Computed values

According to r2SCAN, ZrTlAg3S4 in P-43m has a mean atomic volume of 27.4 Å^3/atom. At the MACE-MPA-0+D3(BJ) (machine-learned potential) level, MgHg3CdTe5 in R3m shows a mean atomic volume of 34.9 Å^3/atom. At the PBEsol level, Sc4AuAg2Cd in R-3m shows a mean atomic volume of 19.7 Å^3/atom. According to PBEsol, Ag2CdPbS3Te in Cm has a mean atomic volume of 26.5 Å^3/atom. At the HSE06 level, ThBi in P63/mmc shows a mean atomic volume of 34.7 Å^3/atom. As measured, PdSn (Pnma) has a volume of 18.74 Å³/atom (diffraction). At the PET-OMat-S (machine-learned potential) level, PdSn in Pnma shows a mean atomic volume of 19.9 Å^3/atom. At the PBEsol level, Mn2Ti7 in C2/m ((001) biaxial strain, ε = -1.6%) shows a mean atomic volume of 14.6 Å^3/atom. At the MACE-MPA-0 (machine-learned potential) level, AlFe3Mn4 in Immm shows a mean atomic volume of 11.4 Å^3/atom. According to PBEsol, Ag4Au3Sr2 in Fmmm (-1.5% uniaxial deformation along [001]) has a mean atomic volume of 20.8 Å^3/atom. According to PET-MAD-S 1.6 (machine-learned potential), In6PAs5 in C222 has a mean atomic volume of 27.9 Å^3/atom. At the r2SCAN level, stannite HgCu2SiTe4 (under 4 GPa) shows a mean atomic volume of 26.3 Å^3/atom. According to PBEsol, AlPt2Hf in Fm-3m has a mean atomic volume of 16.3 Å^3/atom. Experiment gives SmOCl (P4/nmm) a volume of 17.76 Å³/atom (diffraction). According to PBEsol, SmOCl in R-3m has a mean atomic volume of 20.6 Å^3/atom. At the PBEsol level, Li2YAsO4 in P2/m shows a mean atomic volume of 11.2 Å^3/atom. According to BEEF-vdW, TiWRu3Co2Ni in I212121 (at 4 GPa) has a mean atomic volume of 12.9 Å^3/atom. At the rev-vdW-DF2 level, SiSSe in P21/c (+2% uniaxial deformation along [001]) shows a mean atomic volume of 25.1 Å^3/atom.